DFT results

When Mn₃Fe₄ in I4/mmm, no. 139 is calculated with PET-OMat-S (machine-learned potential), the second-order elastic constant C44 is 116.9 GPa, the Hill-averaged Poisson ratio is 0.309, the polycrystalline longitudinal sound velocity is 5.862 km s⁻¹, the S-wave velocity of the polycrystalline material is 3.081 km s⁻¹ and the ΘD (elastic) is 457.9 K.
We ran DFT-r2SCAN on Y₂CoZn in Fm3̄m, no. 225 and found that its mean density of states in a window of roughly ±0.4 eV centred on EF is 0.680 states/eV per atom.
When Au substituting for B in wurtzite BP in P63mc (1 in 36) is calculated with DFT (LDA) (remark: doubtful: it includes the strain energy of another functional's geometry), the substitution energy E_sub is 4.1 eV.
We ran DFT-r2SCAN on a neutral Pd vacancy (site 4 of 4) in ZrPd9Sb2 in P4/mmm (24-atom cell) and found that its mean density of states in a window of roughly ±0.4 eV centred on EF is 0.472 states/eV per atom.
We ran MS0 on the (110) surface of WNi2Cu in P4/mmm (7.5 Å film) and found that its mean density of states in a window of roughly ±0.2 eV centred on EF is 0.664 states/eV per atom.
We ran DFT-r2SCAN on a Sb-on-S substitution in MgHgS₂ in R3̄m, no. 166 (1 in every 14 substituted) and found that its substitution energy E_sub is 3.0 eV.
We ran DFT-PBEsol on Ca₂MgHg₃O₆ in C2/m, no. 12 and found that its mass per unit volume is 7.083 g/cm^3, its average nearest-neighbor distance is 2.040 Å, its cell parameter a is 5.958 Å, its unit cell dimension b is 10.34 Å, its lattice parameter c is 6.414 Å and its conventional-cell β is 107.9 °.
When a neutral B interstitial in Sc2Co3Al in R-3m (24-atom cell) is calculated with DFT-HSE06 (remark: doubtful: a missing or small moment may come from starting with too little spin, or none), the mean density of states in a window of roughly ±0.4 eV centred on EF is 0.511 states/eV per atom.
When an IrNi₅Zn₆(010) slab in Cmmm, no. 65 (thickness t = 6.1 Å) is calculated with DFT (LDA), the vacuum work function is 4.5 eV.
When a Cu-on-Ti substitution in α-TiAu (1 in every 16 substituted) is calculated with vdW-DF-C09, the mean density of states in a window of roughly ±0.4 eV centred on EF is 0.710 states/eV per atom.
When a neutral S vacancy (site 3 of 3) in Zn₆S₅Se in C2, no. 5 (36-site supercell) is calculated with r2SCAN+D4, the calculated largest spacing between adjacent energy levels near the Fermi level is 2.582 eV and the calculated electronic gap between occupied and empty levels is 2.582 eV.
We ran DFT-r2SCAN on Hf₄AuZnN₂ in P6̄m2, no. 187 and found that its heat of formation is -1.1 eV per atom.
We ran rVV10 on InGaTe₂ in P3̄m1, no. 164 and found that its cell volume per atom is 34 Å³/atom.
When Zn substituting for In in wolframite InTaO4 in P2/c (12.5% Zn) is calculated with DFT-r2SCAN, the cell parameter a is 4.826 Å, the unit cell dimension b is 5.796 Å, the lattice parameter c is 5.150 Å, the average bond length at the dopant site (6 nearest neighbors) is 2.114 Å and the change in cell volume per atom is -0.743 %.
When Zn₂InAl₃O₈ in P1, no. 1 is calculated with DFT-PBEsol, the calculated largest spacing between adjacent energy levels near the Fermi level is 2.138 eV and the calculated electronic gap between occupied and empty levels is 2.138 eV.
We ran PBEsol+DMFT on CaV₂O₅ in P2₁/m, no. 11 and found that its max. long-lived d moment (PM state) is 0.999 Bohr magnetons and its largest instantaneous d-shell magnetic moment is 1.579 Bohr magnetons.
When BaPdZnAl in R3m, no. 160 is calculated with r2SCAN+SOC, the heat of formation is -0.5 eV per atom.
When a (010) film of IrNiO4 (about 12 Å thick ({110} on the underlying tetragonal axes)) is calculated with DFT-HSE06 (remark: doubtful), the vacuum work function is 7.0 eV.
When an Y-on-Sb substitution in tetradymite-type Sb₂SeTe₂ (1 in every 14 substituted) is calculated with r2SCANh (remark: doubtful), the calculated largest spacing between adjacent energy levels near the Fermi level is 0.862 eV and the calculated electronic gap between occupied and empty levels is 0.862 eV. Experimentally, undoped Sb2SeTe2 (R-3m) has a band gap of 0.34 eV (296 K, optical transmission).
When a CdZrF₆(001) slab in Fm3̄m, no. 225 (thickness t = 4.2 Å) is calculated with DFT-PBEsol, the VBM depth below vacuum is 9.1 eV.
We ran DFT-PBEsol on an InAu₂Sb(110) slab in P4/mmm, no. 123 (thickness t = 8.4 Å) and found that its calculated electronic band gap is 0.0 eV.
We ran PBEsol+DMFT on a Na-on-Ti substitution in L12 TiAl₃ in Pm3̄m, no. 221 (1 in every 8 substituted) and found that its max. long-lived d moment (PM state) is 0.196 Bohr magnetons and its largest instantaneous d-shell magnetic moment is 1.673 Bohr magnetons.
We ran PET-MAD-S 1.6 (machine-learned potential) on a BaCuSi(001) slab in P2₁3, no. 198 (thickness t = 6.5 Å) and found that its surface energy γ is 0.8 J/m^2.
When a Zn-on-Al substitution in HfGaAl₂ in I4/mmm, no. 139 (1 in every 18 substituted) is calculated with DFT-HSE06, the substitution energy E_sub is 0.6 eV.
We ran DFT-PBEsol on Rb2Cs2Au8AsP3 in C222 and found that its hole effective mass (harmonic mean over directions) is 0.255 m₀, its median optical excitation energy is 2.225 eV and its formation energy referenced to the I4̄m2 phases of RbCsAu₄P₂ and RbCsAu₄As₂ is 1.125 meV per atom.
When a neutral Fe vacancy (8-fold site) in FeCoAl in P3m1, no. 156 (36-site supercell) is calculated with DFT-r2SCAN, the mean density of states in a window of roughly ±0.4 eV centred on EF is 0.523 states/eV per atom, the spin polarisation near the Fermi level is -32.13 % and the max. atomic spin moment ms is 2.964 Bohr magnetons.
When a LaPdGeP(100) slab in P4/nmm, no. 129 (thickness t = 12.5 Å) is calculated with HSE12s, the vacuum work function is 3.7 eV.
When ScZrIn in I4mm, no. 107 is calculated with vdW-DF2 (remark: doubtful: it includes the strain energy of another functional's geometry), the heat of formation is -0.2 eV per atom.
We ran DD-PBE0 on an In-on-Sn substitution in TlSnCl₃ in P1̄, no. 2 (1 in every 6 substituted) and found that its calculated electronic gap between occupied and empty levels is 1.756 eV, its net spin magnetisation per cell is 1 Bohr magnetons and its max. atomic spin moment ms is 0.409 Bohr magnetons.
We ran r2SCAN+D3(BJ) on Ta₂WVS₈ in Pmm2, no. 25 and found that its cell parameter a is 3.261 Å, its unit cell dimension b is 12.22 Å and its lattice parameter c is 5.642 Å.
When La substituting for Y (5-fold site) in Y4C5 in Pbam (1 in 16) is calculated with DFT-r2SCAN (remark: doubtful: the cells may differ in a second way, such as a distortion that only some of them made, so their differences needn't come from the stated change), the mean density of states in a window of roughly ±0.4 eV centred on EF is 0.316 states/eV per atom.
When CsRbAg₂ZrTe₄ in P2, no. 3 is calculated with RS-DDH, the calculated largest spacing between adjacent energy levels near the Fermi level is 2.470 eV and the calculated electronic gap between occupied and empty levels is 2.470 eV.